Simulation summary

Crystal	Symmetry	System	Method	Remark	V/N [Å3/atom]	lab value
RbCa4AsO3	P-6m2	+0.8% axial strain in the [0001] direction	DFT (r2SCAN)	-	25	-
TaNbW2	P2/m	-	DFT (PBEsol)	-	16	-
HfV4C3	P63/mmc	at 5 GPa	GFN1-xTB (tight binding)	doubtful: it relaxed to a cell whose proportions differ from the given one's by over 8%	11	-
Lu2Ge2O5	P-3m1	at 4 GPa	SevenNet-l3i5 (machine-learned potential)	-	14	-
IrNi3Si4	Pm	-	DFT (PBE)	-	13	-
Ga2NP	Amm2	-	vdW-DF-C09	doubtful: it relaxed to a cell whose proportions differ from the given one's by over 8%	16	-
rutile tin dioxide	P42/mnm	relaxed from the rutile structure	DFT (PBE)	-	13	volume = 11.91 Å³/atom (diffraction)
CdCrO2	P21/m	-	DFT (PBEsol)	-	14	-
Zr5Ge3	P63/mcm	+2% uniaxial strain along [0001]	DFT (PBE)	-	20	-
cubic dicalcium stannide	-	-	PET-OMat-S (machine-learned potential)	-	36	-
V5B2Si	I4/mcm	+1% biaxial strain in the (001) plane	DFT (r2SCAN)	-	11	unstrained V5B2Si (I4/mcm): volume = 11.38 Å³/atom (diffraction)
zincblende SiGe	F-43m	-	DFT (r2SCAN)	-	21	-
Cd4Co6MoO16	Fmm2	-	PBE+U	-	16	-
KLaHf2O6	P4/mmm	-	PW91	-	14	-
ZrRuCo5Ge6	Cmm2	(010) biaxial strain, ε = +3%	DFT (PBEsol)	-	14	-
MnFeB8	C2/m	-	DFT (PBE)	-	7	-
Pb2TiSnO6	Fm-3m	-1% uniaxial strain along [110]	BLYP	-	14	-
Pb2MgSe2Te	P-3m1	+1.6% axial strain in the [0001] direction	DFT (PBE)	-	29	-
Mg4TeSe3	R3m	(0001) biaxial strain, ε = -1%	SevenNet-0 (machine-learned potential)	-	28	-
TaNbO5	C2/m	-2% axial strain in the [010] direction	DFT (PBE)	-	14	-
δ-molybdenum mononitride	P63mc	(0001) biaxial strain, ε = +2.25%	SevenNet-l3i5 (machine-learned potential)	-	11	unstrained MoN (P63mc): volume = 10.01 Å³/atom (diffraction)
Sb2AsPO10	C2	-	PET-OMAD-S (machine-learned potential)	-	13	-
MnFeNi2	P4/mmm	-3% biaxial strain in the (001) plane	MEAM (force field)	-	11	-
Ge2STe	R3m	-	MACE-MPA-0 (machine-learned potential)	-	25	-
TlInAsBr	Fmmm	+1% biaxial strain in the (100) plane	PET-OMat-S (machine-learned potential)	-	31	-
Pt4SiGe3	Pm	(001) biaxial strain, ε = -2.4%	DFT (PBE)	-	18	-
Al2B4N5Sb	Cm	-	DFT (LDA)	doubtful: the cells may differ in a second way, such as a distortion that only some of them made, so their differences needn't come from the stated change	10	-
IrPt3Ge2Si2	Pm	-	rev-vdW-DF2	-	16	-
LiOH	P4/nmm	-1% biaxial strain in the (001) plane	PBE+D3(BJ)	-	8	unstrained LiOH (P4/nmm): volume = 9.08 Å³/atom (diffraction)
Hg3S2Se	P3m1	-	MACE-MPA-0 (machine-learned potential)	-	28	-
YSc3InN5	R3m	-	DFT (PBE)	-	12	-
Bi2CdS4	I-42d	-	PET-OMat-S (machine-learned potential)	-	27	-